How well do first-principles methods describe LaP3O9·3H2O (P-6)?

Volume. Measurements give 10.91 Å³/atom (298 K, diffraction). Calculations give 10.92 Å³/atom with r2SCAN, 10.91 Å³/atom with the RPA on the volume (on r2SCAN's orbitals) and 10.63 Å³/atom with r2SCAN+rVV10.